hexagonal silver monochloride(10-10) surface in P6₃mc, film 3.6 angstroms in thickness
functional: HSE06@PBE
calculated smallest direct gap: 3.301 eV
measured: bulk AgCl (Fm-3m): smallest direct gap 5.1 eV (roughly, at an unstated temperature, from the absorption edge)

wurtzite AlAs in P63mc, (11-20) surface, 4.0 Å film
functional: HSE06@PBE
calculated smallest direct gap: 2.839 eV
measured: bulk AlAs (F-43m): smallest direct gap 3.01 eV (300 K)

SnSiO4 in P-421m, (100) surface, 9.1 Å film
functional: r2SCAN
calculated smallest direct gap: 2.386 eV

In3Al2P2As3 in R3m, (11-20) surface, 4.1 Å film
functional: HSE06
calculated smallest direct gap: 2.700 eV

rhombohedral Al₂PAs(11-20) surface in R3m, film 17.8 angstroms in thickness
functional: HSE06@PBE
calculated smallest direct gap: 2.143 eV

xenotime-type lutetium(III) phosphate(110) surface, film 9.6 angstroms in thickness
functional: HSE06@PBE
calculated smallest direct gap: 6.530 eV
measured: bulk LuPO4 (I41/amd): band gap 8.27 eV (approximate)

RbYCdAs2 in Cmc21, (010) surface, 22.5 Å film
functional: PBEsol
calculated smallest direct gap: 0.411 eV

SnGe2S3 in P3m1, (11-20) surface, 7.7 Å film
functional: HSE06
calculated smallest direct gap: 1.454 eV

rhombohedral dithallium oxide in R-3m, two-dimensional structure, number of layers: 1
functional: LDA (VWN)
calculated smallest direct gap: 0.808 eV

4H-Ge in P63/mmc, (0001) surface, 19.7 Å film, hydrogen-capped
functional: PBE
calculated smallest direct gap: 0.230 eV

MoSeTe in Pnma, sheet, 3 layers
functional: r2SCAN+D3(BJ)-ATM
calculated smallest direct gap: 1.275 eV

orthorhombic HInO₂(100) surface in Pmn2₁, film 6.6 angstroms in thickness
functional: HSE06@PBE
calculated smallest direct gap: 3.442 eV
measured: HInO2 (Pmn21): optical gap 3.7 eV (at an unstated temperature, by diffuse reflectance, on a powder)

theta-Al2O3 in C2/m, (100) surface, 11.6 Å film
functional: HSE06@PBE
calculated smallest direct gap: 6.222 eV
measured: bulk Al2O3 (sapphire, R-3c): band gap 9.0 eV

orthorhombic bismuth selenide iodide in Pnma
functional: HSE06@PBE
calculated smallest direct gap: 2.245 eV
measured: BiSeI (Pnma): smallest direct gap 1.39 eV (film, room-temperature photoluminescence peak)

monoclinic Bi₃SbS₂Te₄ in Cm
functional: r2SCAN+D4
calculated smallest direct gap: 0.555 eV

NaCdSb in Pnma, (010) surface, 9.4 Å film
functional: r2SCAN
calculated smallest direct gap: 0.720 eV

hexagonal InGaS₂ in P6₃mc, two-dimensional structure, 3L
functional: HSE06+D3(BJ)
calculated smallest direct gap: 2.055 eV

rhombohedral InVC₂(11-20) surface in R3m, film 8.5 angstroms in thickness
functional: LDA
remark: doubtful: the gap is so narrow that the bands may be crossed or inverted
calculated smallest direct gap: 0.308 eV

tetragonal Ba₂S₃ in I4₁md
functional: HSE06
calculated smallest direct gap: 2.673 eV

PbSnSeTe in R3m, (11-20) surface, 4.5 Å film
functional: PBE0@PBE
calculated smallest direct gap: 2.369 eV

InSc2BN4 in Cm, (010) surface, 3.4 Å film
functional: PBEsol
remark: doubtful: the cells may differ in a second way, such as a distortion that only some of them made, so their differences needn't come from the stated change
calculated smallest direct gap: 1.933 eV

orthorhombic MgGeN2 in Pna21, (100) surface, 8.3 Å film
functional: PBE
calculated smallest direct gap: 1.319 eV
measured: MgGeN2 (Pna21): band gap 4.28 eV (film, optical transmittance)

orthorhombic YSc₃InN₅ in Imm2
functional: PBE
calculated smallest direct gap: 0.829 eV

hexagonal barium dichloride
functional: HSE06@PBE
calculated smallest direct gap: 5.832 eV

monoclinic WMoO₆ in Pm, two-dimensional structure, number of layers: 1
functional: rVV10
calculated smallest direct gap: 2.197 eV

monoclinic Ge₂Sb₄Se₃Te₅ in Cm
functional: HSE06@PBE
calculated smallest direct gap: 0.535 eV

tetragonal hafnium germanate(001) surface in I4₁/a, film 8.0 angstroms in thickness
functional: HSE06@PBE
calculated smallest direct gap: 5.482 eV

orthorhombic HfGeTe₄ in Cmc2₁
functional: GLLB-SC
calculated smallest direct gap: 0.968 eV

trigonal Al₂GaAs₃(11-20) surface in P3m1, film 6.0 angstroms in thickness
functional: PBE0@PBE
calculated smallest direct gap: 1.787 eV

monoclinic In₂Ga₃P₅(010) surface in Cm, film 4.0 angstroms in thickness
functional: PBE
calculated smallest direct gap: 2.000 eV
measured: Ga0.6In0.4P (alloy, F-43m): band gap 1.85 eV (approximate, 30-35 nm film made by In ion implantation into GaP(111) and annealing)

3C-SiC in F-43m, (110) surface, 4.6 Å film, hydrogen-capped
functional: r2SCAN+D3(BJ)
calculated smallest direct gap: 3.304 eV
measured: bulk SiC (3C, F-43m): smallest direct gap 6.0 eV (298 K)

rhombohedral cadmium dichloride in R-3m, two-dimensional structure, number of layers: 1
functional: PBE
calculated smallest direct gap: 3.937 eV
measured: bulk CdCl2 (R-3m): band gap 6.4 eV (single crystal, near-normal-incidence reflectance)